formula	space group	case	functional	result	observed
manganese(II) oxide	R$\bar{3}$m	(0001) biaxial strain, ε = -2.4%	PBEsol+U	largest local spin magnetic moment μ$_{spin}$ 4.421 μ_B	unstrained MnO (NaCl type, rhombohedrally distorted, R-3m): ordered moment = 4.7 μB (for Mn)
beta-lutetium pyrosilicate	-	shear strain of +3.38% between the [001] and [010] directions	HSE06	calculated energy band gap 6.5 eV	unstrained Lu2Si2O7 (C2/m): optical gap = 7.15 eV (10 K, exciton peak in synchrotron VUV luminescence excitation)
Cl$_5$MnNa$_3$	I4/mcm	-	r2SCAN+rVV10	formation energy from the elements -1.9 eV atom⁻¹	-
Bi$_3$Mg$_2$NaZn$_2$	R$\bar{3}$m	-	PET-MAD-S 1.6 (machine-learned potential)	elastic stiffness constant C$_{44}$ 11.25 GPa; Poisson's ratio from the Hill-averaged bulk and shear moduli 0.241; longitudinal sound velocity v$_l$ (polycrystalline) 2.852 km s⁻¹; transverse elastic wave velocity in the polycrystal 1.665 km s⁻¹; elastic-constant Debye temperature T$_D$ 180.9 K	-
CoCsS$_2$	R3m	-	r2SCAN	elastic stiffness constant C$_{13}$ 29.70 GPa; elastic stiffness constant C$_{33}$ 130.3 GPa; elastic stiffness constant C$_{44}$ 32.11 GPa; Poisson's ratio from the Hill-averaged bulk and shear moduli 0.244; longitudinal sound velocity v$_l$ (polycrystalline) 4.946 km s⁻¹; transverse elastic wave velocity in the polycrystal 2.878 km s⁻¹	-
GePtSiY	Cm	-	r2SCAN	atomic volume 19 Å3/atom	-
ZrTiSi	I4/mmm	-	PBEsol	minimum optical phonon frequency ω$_{min}$ at the Γ point (imaginary modes negative) 139.8 1/cm	-
Ti4PtNiAl6	Imm2	-	r2SCAN	lattice parameter a 3.887 Å; b lattice parameter 3.906 Å; c-axis lattice parameter 23.79 Å; density ρ 5.583 g/cm³; avg. NN distance r$_{NN}$ 2.720 Å; shortest Ti nearest-neighbour distance 2.690 Å	-